Simulation summary

a CsGaS₂-mC16(001) slab (thickness t = 16.6 Å) was studied in DFT (PBE), where its calculated minimum direct band gap equals 2.664 eV.

A slab model of the (110) surface of CdO (~9 Å thick) was studied in WC, where its calculated minimum direct band gap equals 0.592 eV.

a rutile SnO₂(110) slab in #136 (thickness t = 13.5 Å) was studied in DFT (LDA), where its calculated minimum direct band gap equals 0.921 eV. In experiments on SnO2 (P42/mnm), the band gap is 3.5 eV (n-type electrode).

A 2D slab of rhombohedral Sc₂Te₃ in #166 (layer count 3) was studied in LAK, where its calculated minimum direct band gap equals 1.366 eV.

Within HSE06@PBE, ZnO in P42/mnm is found to have a calculated minimum direct band gap of 2.583 eV. Experiment gives ZnO (P63mc) a band gap of 3.2 eV (300 K).

Within HSE03, the (110) surface of KBiS2 in P4/mmm (11.8 Å film) (remark: doubtful: the step to a band edge, which was taken from another method's bands, may not hold here) is found to have a calculated minimum direct band gap of 0.380 eV. Measurements on bulk KBiS2 (alloy, Fm-3m) find a band gap of 1.23 eV (diffuse reflectance).

a trigonal ScAl₃N₄(112̄0) slab in #156 (thickness t = 4.8 Å) was studied in hybrid DFT (HSE06), where its calculated minimum direct band gap equals 2.995 eV.

The (10-10) surface of wurtzite InP in P63mc (7.3 Å film) was studied in HSE03, where its calculated minimum direct band gap equals 1.686 eV. Measurements on InP (P63mc) find a band gap of 1.42 eV (nanostructure, 300 K, photoluminescence).

Within HSEsol, a trigonal CdZnTe₂(112̄0) slab in #156 (thickness t = 4.5 Å) is found to have a calculated minimum direct band gap of 3.170 eV.

Within hybrid DFT (HSE06), the (0001) surface of Rh2O3 in R-3c (9.4 Å film) is found to have a calculated minimum direct band gap of 1.944 eV. In the lab, bulk Rh2O3 (III, Pbca) shows a band gap of 1.2 eV.

Within WC, a monoclinic Bi₄PO₄Cl(010) slab in #12 (thickness t = 3.9 Å) is found to have a calculated minimum direct band gap of 1.204 eV.

a trigonal CdHgZnS₃(112̄0) slab in #156 (thickness t = 4.1 Å) was studied in DFT (PBE), where its calculated minimum direct band gap equals 1.902 eV.

Within HSE06@PBE, monoclinic Ge₂BiSb₃Te₈ in #6 (remark: doubtful: the step to a band edge, which was taken from another method's bands, may not hold here) is found to have a calculated minimum direct band gap of 0.487 eV.

Within hybrid DFT (HSE06), the (010) surface of monoclinic HfO2 in P21/c (10.3 Å film) is found to have a calculated minimum direct band gap of 2.929 eV. As measured, bulk HfO2 (monoclinic, P21/c) has a smallest direct gap of 5.61 eV (powder, 300 K, diffuse reflectance).

orthorhombic Al₂O₃ in #58 was studied in HSE06@PBE, where its calculated minimum direct band gap equals 5.138 eV. Experimentally, Al2O3 (R-3c) has a band gap of 8.8 eV.

an α-LiAlO₂(112̄0) slab in #166 (thickness t = 4.2 Å) was studied in PBE0@PBE, where its calculated minimum direct band gap equals 4.900 eV.

Within DFT (PBEsol), a cubic AlN(110) slab in #225 (thickness t = 5.7 Å) is found to have a calculated minimum direct band gap of 0.800 eV. When AlN (F-43m) is measured, the smallest direct gap is 5.93 eV (film, spectroscopic ellipsometry).

an orthorhombic Ga₂AlSbAs₂(100) slab in #44 (thickness t = 8.3 Å) was studied in hybrid DFT (HSE06), where its calculated minimum direct band gap equals 1.503 eV.

Within DFT (PBE), a monoclinic NaLiS₂(010) slab in #12 (thickness t = 4.6 Å) is found to have a calculated minimum direct band gap of 2.131 eV.

a wurtzite-derived ZnSiN₂(010) slab (thickness t = 9.4 Å) was studied in HSE06@PBE, where its calculated minimum direct band gap equals 4.173 eV.

Within hybrid DFT (HSE06), a 2D slab of rhombohedral PbBr₂ in #166 (layer count 2) is found to have a calculated minimum direct band gap of 3.637 eV. In experiments on bulk PbBr2 (Pnma), the optical gap is 3.97 eV (8 K, polarized reflectance).

Within PBE0@PBE, cubic Ba₂AgSb in #225 is found to have a calculated minimum direct band gap of 1.334 eV.

A 2D slab of rhombohedral BiSbSeTe₂ in #160 (layer count 3) was studied in PBE0@PBE, where its calculated minimum direct band gap equals 0.873 eV.

A 2D slab of rhombohedral InGaSe₂ in #160 (1-layer) was studied in HSE06@PBE, where its calculated minimum direct band gap equals 2.429 eV.

a tetragonal SrCaTi₂O₆(100) slab in #121 (thickness t = 5.5 Å) was studied in DFT (r2SCAN), where its calculated minimum direct band gap equals 3.650 eV.

monoclinic SnGeSe₂ in #11 was studied in DFT (PBEsol), where its calculated minimum direct band gap equals 0.710 eV.

a zinc-blende GaP(110) slab in #216 (thickness t = 3.8 Å) was studied in PBE+D3(BJ), where its calculated minimum direct band gap equals 2.047 eV. Experiment gives bulk GaP (zincblende, F-43m) a smallest direct gap of 2.8 eV (0 K).

A 2D slab of monoclinic HfSSe in #11 (1-layer) was studied in rev-vdW-DF2, where its calculated minimum direct band gap equals 0.972 eV.

a monoclinic B₄N₃P(010) slab in #8 (thickness t = 4.1 Å) was studied in DFT (r2SCAN), where its calculated minimum direct band gap equals 0.465 eV.

Within DFT (LDA), monoclinic GeSiO₄ in #4 is found to have a calculated minimum direct band gap of 4.066 eV.

Within PBE0@PBE, an orthorhombic NaNO₂(010) slab in #44 (thickness t = 5.4 Å) is found to have a calculated minimum direct band gap of 5.280 eV. As measured, bulk NaNO2 (Imm2) has an optical gap of 3.14 eV (293 K).

Within HSE06@PBE, an orthorhombic MgZnO₂(100) slab in #31 (thickness t = 8.2 Å) is found to have a calculated minimum direct band gap of 3.943 eV. Measurements on MgZnO2 (alloy, P63mc) find a band gap of 4.5 eV (film).